We ran DFT-PBE on ferroelectric orthorhombic HfO$_{2}$ and found that its volume per atom is 11.4 Å^3/atom. In the lab, HfO2 (P21/c) shows a volume of 11.53 Å³/atom (diffraction).
When orthorhombic AlGaInAs$_{3}$ [Imm2, orthorhombic] is calculated with PW91, the calculated E$_{g}$^dir is 0.501 eV.
We ran TPSS on Mg5S4Se [Imm2] and found that its electron band mass is 0.25 m_0.
When trigonal Zn$_{3}$MgO$_{4}$ [P3m1, trigonal] ([1$\bar{1}$00] axis strained by +1.6%, remaining dimensions unchanged) is calculated with WC, the electron band mass is 0.21 m_0.
When rhombohedral WInO$_{2}$ [R$\bar{3}$m, rhombohedral] is calculated with DFT (LDA), the calculated VBM–CBM gap is 0.00 eV.
When chalcopyrite MgSiN$_{2}$ (+3% [110] uniaxial strain) is calculated with DFT-PBE, the lowest zone-centre optic mode frequency (negative when imaginary) is 264.7 1/cm.
We ran DFT-PBE on orthorhombic CoBaSO [Cmcm, orthorhombic] and found that its total magnetic moment per atom is 0.75 μB/atom.
We ran DFT (r2SCAN) on alpha-NiS [P6$_{3}$/mmc, hexagonal] ((0001) in-plane biaxial strain of +3.6%) and found that its mean density of states in a window of roughly ±0.2 eV centred on E$_{F}$ is 0.673 states/eV per atom, its Fermi velocity averaged over the Fermi surface is 3.458 10⁵ m/s, its ΔE vs. the undeformed cell is 24.63 meV atom⁻¹ and its half-trace of the in-plane stress tensor (compression negative) is 8.142 GPa.
We ran MACE-MPA-0 (machine-learned potential) on monoclinic NbTiSe$_{2}$Te$_{2}$ [Pm, monoclinic] and found that its volume per atom is 27.2 Å^3/atom.
We ran DFT (r2SCAN) on Sn3Ge2 [P4/mbm] (+0.5% uniaxial strain along [110]) and found that its mean density of states in a window of roughly ±0.2 eV centred on E$_{F}$ is 0.431 states/eV per atom, its ΔE vs. the undeformed cell is -0.031 meV atom⁻¹ and its stress along the uniaxial loading direction (positive for tension) is 0.035 GPa.
When T′-Nd2CuO4 (+1.8% shear strain between [100] and [001]) is calculated with DFT-PBE, the mean density of states in a window of roughly ±0.2 eV centred on E$_{F}$ is 1.413 states/eV per atom, the spin polarisation near the Fermi level is 94.18 %, the highest spin magnetic moment among all atomic sites is 2.740 μB, the ΔE vs. the undeformed cell is 0.386 meV atom⁻¹ and the shear stress is 0.533 GPa. As measured, Nd2CuO4 (I4/mmm) has an ordered moment of 1.3 μB (for Nd, roughly, at 0.4 K, by neutron scattering, on a single crystal).
We ran MACE-MPA-0 (machine-learned potential) on trigonal AlGaIn6N8 [P3m1] and found that its Hill shear modulus is 60.83 GPa, its Young's modulus (Voigt–Reuss–Hill average) is 157.7 GPa, its elastic modulus C$_{11}$ is 211.0 GPa, its elastic modulus C$_{12}$ is 96.63 GPa, its elastic modulus C$_{13}$ is 75.94 GPa and its elastic modulus C$_{33}$ is 240.7 GPa.
We ran Vashishta (force field) on 24R-SiC [R3m] (-1.5% biaxial strain in the (0001) plane) and found that its ΔE vs. the undeformed cell is 6.872 meV atom⁻¹ and its half-trace of the in-plane stress tensor (compression negative) is -7.307 GPa.
We ran PBE0 on wurtzite AlSb [P6$_{3}$mc, hexagonal] ((0001) in-plane biaxial strain of -0.75%) and found that its calculated E$_{g}$^dir is 2.374 eV. Experiment gives unstrained AlSb (phase not stated) a smallest direct gap of 2.3 eV (298 K, at zone centre).
We ran MACE-MPA-0+D3(BJ) (machine-learned potential) on orthorhombic W$_{3}$MoS$_{8}$ [Imm2, orthorhombic] and found that its volume per atom is 18.0 Å^3/atom.
We ran PBE+D3(BJ) on HfSSe [P3m1] (+0.75% uniaxial strain along [1-100]) (remark: without LO-TO splitting) and found that its highest-frequency Γ mode without LO–TO splitting is 302 1/cm.
When cubic PdMn [Pm$\bar{3}$m, cubic] is calculated with DFT (LDA) (remark: not the ground state), the mean density of states in a window of roughly ±0.2 eV centred on E$_{F}$ is 0.685 states/eV per atom, the Fermi velocity averaged over the Fermi surface is 5.043 10⁵ m/s, the spin polarisation near the Fermi level is -49.56 % and the highest spin magnetic moment among all atomic sites is 3.709 μB. Measurements on PdMn (CuAuI type, P4/mmm) find an ordered moment of 4.4 μB (for Mn, 298 K, neutron diffraction).
We ran PET-OMat-S (machine-learned potential) on trigonal In$_{2}$BN$_{3}$ [P3m1, trigonal] and found that its volume per atom is 12.7 Å^3/atom.
We ran PET-MAD-S 1.6 (machine-learned potential) on 4H-ZnS [P6$_{3}$mc, hexagonal] ((0001) in-plane biaxial strain of -0.8%) and found that its ΔE vs. the undeformed cell is 1.207 meV atom⁻¹ and its half-trace of the in-plane stress tensor (compression negative) is -1.246 GPa.
We ran DFT (r2SCAN) on monoclinic Hg$_{2}$Pb$_{6}$S$_{3}$Se$_{5}$ [Pm, monoclinic] and found that its ρ is 7.781 g/cm^3, its average distance from each atom to its closest neighbor is 2.737 Å, its length of lattice vector a is 7.559 Å, its length of lattice vector b is 4.356 Å, its c lattice constant is 14.22 Å and its angle β between the conventional lattice vectors a and c is 103.3 °.
We ran PET-OMat-S (machine-learned potential) on rhombohedral CoPtSi$_{4}$ [R$\bar{3}$m, rhombohedral] and found that its ΔE$_{f}$ is -0.46 eV atom⁻¹.
We ran DFT (LDA) on trigonal ScGe$_{2}$SbSe$_{5}$ [P3m1, trigonal] and found that its harmonic average of the effective mass of holes over crystal directions is 0.594 m_0, its Hill shear modulus is 33.80 GPa, its Young's modulus (Voigt–Reuss–Hill average) is 83.78 GPa, its elastic modulus C$_{11}$ is 110.8 GPa and its elastic modulus C$_{12}$ is 30.39 GPa.
When trigonal ZnHgS$_{2}$ [P3m1, trigonal] (-3.6% (0001) biaxial strain, out-of-plane dimension fixed) is calculated with HSE06@PBE, the calculated VBM–CBM gap is 1.54 eV.
When tetragonal Al$_{2}$GaAs$_{3}$ [I$\bar{4}$m2, tetragonal] (+2% [001] uniaxial strain) is calculated with PET-MAD-S 1.6 (machine-learned potential), the lowest zone-centre optic mode frequency (negative when imaginary) is 85.98 1/cm.
When monoclinic Si$_{5}$C$_{4}$Ge [Cm, monoclinic] is calculated with PET-OMAD-S (machine-learned potential), the volume per atom is 11.9 Å^3/atom.
We ran HSEsol on a sheet of GeSe (+2.4% uniaxial strain along a shortest lattice vector) (remark: doubtful: the k-points may have missed a band edge, or a crossing of bands) and found that its calculated E$_{g}$^dir is 1.318 eV.
We ran MACE-MPA-0 (machine-learned potential) on monoclinic IrPt$_{3}$Si$_{4}$ [Pm, monoclinic] ((001) in-plane biaxial strain of -3%) and found that its ΔE vs. the undeformed cell is 27.23 meV atom⁻¹ and its half-trace of the in-plane stress tensor (compression negative) is -10.06 GPa.
We ran EAM (force field) on MgAl [R-3m] and found that its volume per atom is 19.2 Å^3/atom.
When rhombohedral Hf$_{2}$ZrN$_{4}$ [R3m, rhombohedral] is calculated with PET-OMAD-S (machine-learned potential), the volume per atom is 13.1 Å^3/atom.
When cubic perovskite CsCdF3 (-2.4% biaxial strain in the (001) plane, other dimensions held) is calculated with PW91 (remark: doubtful), the harmonic average of the effective mass of holes over crystal directions is 0.930 m_0.
We ran PBE+D3(BJ) on Hf3Zr2S10 [P-3m1] (+3% shear strain between [1-100] and [11-20]) and found that its average distance from each atom to its closest neighbor is 2.535 Å, its minimum first-shell distance around S is 2.532 Å and its maximum first-shell bond length around sulfur is 2.563 Å.
When ZnTiCo6C2 [P4/mmm] is calculated with DFT (r2SCAN), the ΔE$_{f}$ is -0.02 eV atom⁻¹.